Calculated properties

## MgP₃ [R-3m, #166]
DFT (PBEsol) results
volume: 18.6 Å³/atom

## MgZn3S2Te2 [C2], +1.6% uniaxial strain along [100]
r2SCAN meta-GGA results
lowest optical phonon at the zone centre (negative if imaginary): 69.29 cm⁻¹

## rock-salt ScS [Fm-3m], +3.6% uniaxial strain along [110], other dimensions held
HSE06 hybrid DFT results
density of states within about 0.2 eV of the Fermi level: 0.435 states/eV per atom
mean Fermi velocity: 8.635 10⁵ m/s
energy relative to the unstrained cell: 12.25 meV/atom
uniaxial stress, positive in tension: 5.846 GPa

## γ-GaSe, uniaxially strained by +1.6% along [1-100]
HSE06+D3 results
volume: 25.3 Å³/atom
lab value: unstrained GaSe (P63/mmc): volume 24.13 Å³/atom (diffraction)

## TiSc₂CaO₆ [R3, #146]
r2SCAN meta-GGA results
remark: without LO-TO splitting
top optical phonon: 681 cm-1

## KSeO₂Cl [P2₁/m, #11]
DFT-LDA results
remark: doubtful: it includes the strain energy of another functional's geometry
energy of formation: -1.39 eV/atom

## AgCuIn4 [P4/mmm]
DFT-LDA results
density of states within about 0.2 eV of the Fermi level: 0.340 states/eV per atom

## Zn₄Cd₂S₃Se₃ [P3m1, #156]
HSE06 hybrid DFT results
computed smallest direct gap: 1.725 eV

## Y6AsPS4 [C2/m]
DFT (PBEsol) results
energy of formation: -2.01 eV/atom

## NiSrTeO₆ [P312, #149]
HLE16 results
computed smallest direct gap: 1.128 eV

## Al₃BaSi [I4mm, #107]
HSE06 hybrid DFT results
energy of formation: -0.28 eV/atom

## PbSnZn₂Sb₄ [I-4, #82], under 3 GPa
HSE06 hybrid DFT results
remark: doubtful
computed smallest direct gap: 0.225 eV

## Ca2Au [Cmce], -1% uniaxial strain along [100]
rMS-RPBEl results
volume: 36.1 Å³/atom

## Hf₂NSe [P6₃/mmc, #194]
BLYP results
energy of formation: -1.24 eV/atom

## GaZr₄GeC₂ [P-6m2, #187]
HSE06 hybrid DFT results
elastic constant C33: 259.9 GPa
elastic constant C44: 104.7 GPa
Poisson's ratio (Hill average): 0.218
longitudinal speed of sound in a polycrystal: 6.526 km/s
transverse speed of sound in a polycrystal: 3.916 km/s
elastic Debye temperature: 505.2 K

## NbP2 [C2/m], -1% biaxial strain in the (001) plane
r2SCAN+D3(BJ) results
volume: 15.6 Å³/atom